Computed values

We ran DFT-PBE on a neutral Cl vacancy (V_Cl) in orthorhombic Cs4PCl in Pmc21 (24-atom cell) and found that its mean radial shift ⟨Δr⟩ of the defect's first neighbours (negative if inward) is 0.061 Å and its maximum host-atom displacement is 0.187 Å.
We ran DFT-r2SCAN on a (0 0 1)-oriented orthorhombic manganese phosphide surface in Pnma (8.7 Å film) (remark: doubtful) and found that its E_vac − E_F is 4.93 eV.
We ran DFT-PBEsol on a (1 1 0)-oriented tetragonal HfZrN2 surface in P4/mmm (11.3 Å film) and found that its mean distance to the closest neighbouring atom is 2.216 Å, its separation of the film's two opposite outermost atomic planes is 9.246 Å and its shortest nearest-neighbor distance is 2.142 Å.
We ran DFT-PBEsol on orthorhombic Na5LiC6 in Imm2 and found that its G_VRH is 12.02 GPa, its VRH-averaged elastic modulus E is 32.03 GPa, its highest Gamma-point phonon wavenumber of the calculated cell is 1881 cm^-1, its mixing energy relative to LiC and NaC in the Immm structure is 25.05 meV atom⁻¹, its Poisson's ratio (Hill) is 0.332 and its polycrystalline longitudinal sound velocity is 5.433 km s⁻¹.
We ran PBE+D3 on a thin (110)-oriented layer of zinc selenide (about 10 Å thick) and found that its conduction band minimum below the vacuum level is 3.77 eV.
We ran revPBE on HfTiSi8C10 in Cm (remark: doubtful: it includes the strain energy of another functional's geometry) and found that its mixing energy relative to TiSi4C5 and HfSi4C5 in the Imm2 structure is 0.202 meV atom⁻¹.
We ran DFT-PBEsol on Bi2S3 in R-3m and found that its calculated lowest direct bandgap is 0.455 eV. When Bi2S3 (Pnma) is measured, the smallest direct gap is 1.7 eV (electrodeposited film).
When MgCdSnSiO6 in R3 is calculated with HSE06@PBE, the calculated maximum bandgap in the neighbourhood of the Fermi energy is 4.164 eV and the calculated gap between the highest occupied and lowest unoccupied levels is 4.164 eV.
When the (001) surface of KSbS2 in C2/c (5.9 Å film) is calculated with DFT-PBE, the calculated band-gap energy is 1.52 eV. In experiments on bulk KSbS2 (C2/c), the band gap is 1.67 eV (polycrystal, 300 K, database entry flagged as not calculated).
When a neutral Si-on-C antisite defect (Si_C) (site 2 of 3) in tetragonal SnSi4C5 in I-4m2 (50-atom cell) is calculated with DFT-PBEsol, the calculated maximum bandgap in the neighbourhood of the Fermi energy is 0.853 eV and the calculated gap between the highest occupied and lowest unoccupied levels is 0.853 eV.
When a (0 0 1)-oriented monoclinic RuRh surface in C2/m (9.2 Å film) is calculated with PET-MAD-S 1.6 (machine-learned potential), the E_surf is 2.70 J m⁻².
We ran r2SCAN+D3(BJ) on an Y atom occupying a Hf lattice site (Y_Hf) in rhombohedral hafnium nitride iodide in R-3m (1 in 8) and found that its a is 3.683 Å, its lattice constant c is 32.08 Å, its ⟨d⟩ from the doped site to its 4 NNs is 2.322 Å and its relative change in volume per atom is 2.088 %.
We ran DFT (LDA) on a (11-20)-oriented rhombohedral GaScN2 surface in R3m (9.9 Å film) and found that its E_vac − E_VBM is 4.32 eV.
We ran RPBE on tetragonal HfZrSi2O8 in I-4m2 (remark: doubtful: it includes the strain energy of another functional's geometry) and found that its ΔE_f is -2.98 eV per atom.
When the (1 1 0) facet of nantokite (copper(I) chloride) (5.6 Å film) is calculated with DFT (LDA), the calculated band-gap energy is 1.46 eV. In the lab, bulk CuCl (F-43m) shows a band gap of 3.31 eV.
We ran HSE06@PBE on a C atom occupying a Ge lattice site (C_Ge) in rhombohedral SiGe in R-3m (under -1% of biaxial strain in the (0001) plane ({111} on the underlying cubic axes), 1 in 14) and found that its calculated maximum bandgap in the neighbourhood of the Fermi energy is 0.948 eV and its calculated gap between the highest occupied and lowest unoccupied levels is 0.948 eV. In experiments on Si0.5Ge0.5 (alloy, amorphous), the optical gap is 1.45 eV (film, hydrogenated a-Si,Ge:H, about 50 at.% Ge, glow discharge, Tauc plot).
We ran DFT-PBE on a (1 1 0)-oriented tetragonal niobium phosphide surface in I41md (12.9 Å film) and found that its E_vac − E_F is 3.96 eV.
We ran DFT-PBEsol on IrRh2Al3 in C2/m (remark: without LO-TO splitting) and found that its highest Γ-point phonon frequency is 359 cm^-1.
We ran DFT-r2SCAN on trigonal GeSi2C2Sn in P3m1 and found that its DOS within ~0.4 eV of E_F is 0.085 states/eV per atom.
When neutral interstitial O (O_i) in cubic NaLi3S2 in Fd-3m (24-atom cell) is calculated with revTPSS, the calculated maximum bandgap in the neighbourhood of the Fermi energy is 2.865 eV and the calculated gap between the highest occupied and lowest unoccupied levels is 0.000 eV.
When BaNiO3-type barium titanium sulfide is calculated with DFT-PBEsol, the ΔE_f is -1.74 eV per atom.
When InScAlGaO6 in R3 is calculated with revPBE (remark: doubtful: it includes the strain energy of another functional's geometry), the ΔE_f is -2.25 eV per atom.
When the (11-20) surface of NiFe in P-6m2 (6.2 Å film) is calculated with DFT-PBE (remark: doubtful), the spin polarization around the Fermi energy is -67.69 %.
We ran DFT-r2SCAN on In5GaAl2P6Sb2 in Fmm2 and found that its average bond length from In to its 4 closest atoms is 2.624 Å.
We ran DFT-PBEsol on a two-dimensional (2D) nanosheet of Hf4Zr2Se7S5 and found that its E_vac − E_VBM is 5.78 eV.
When tetragonal LaSiGeTaO8 in I-4m2 is calculated with MACE-MPA-0 (machine-learned potential), the second-order elastic constant C44 is 21.14 GPa, the highest Gamma-point phonon wavenumber of the calculated cell is 840.9 cm^-1, the mixing energy relative to LaSi2TaO8 and LaGe2TaO8 in the I-4m2 structure is 6.781 meV atom⁻¹ and the Poisson's ratio (Hill) is 0.370.
When the (110) surface of vacancy-ordered double perovskite Cs2PtBr6 in Fm-3m (3.9 Å film) is calculated with DFT-r2SCAN, the mean distance to the closest neighbouring atom is 2.742 Å, the separation of the film's two opposite outermost atomic planes is 3.564 Å and the shortest nearest-neighbor distance is 2.495 Å.
We ran LDA (VWN) on the (10-10) surface of Nb2CN in P-3m1 (5.2 Å film) (remark: doubtful: it includes the strain energy of another functional's geometry) and found that its E_surf is 2.74 J m⁻².
We ran DFT-PBEsol on rhombohedral K4CdAs2 in R-3m and found that its G_VRH is 7.80 GPa, its VRH-averaged elastic modulus E is 20.11 GPa, its second-order elastic constant C11 is 28.51 GPa, its second-order elastic constant C12 is 9.21 GPa, its second-order elastic constant C13 is 7.40 GPa and its second-order elastic constant C33 is 38.43 GPa.
When a thin (110)-oriented layer of indium arsenide (about 9 Å thick) is calculated with PBE+D3, the calculated band-gap energy is 0.90 eV.
When VS2 in P-3m1 is calculated with DFT-PBEsol (remark: doubtful: it includes the strain energy of another functional's geometry), the ΔE_f is -0.95 eV per atom.
We ran DFT-PBEsol on tetragonal CsErS4 in P4/nbm (remark: not the ground state) and found that its DOS within ~0.4 eV of E_F is 0.862 states/eV per atom, its spin polarization around the Fermi energy is -77.77 % and its largest local magnetic moment (spin contribution) is 2.686 μ_B.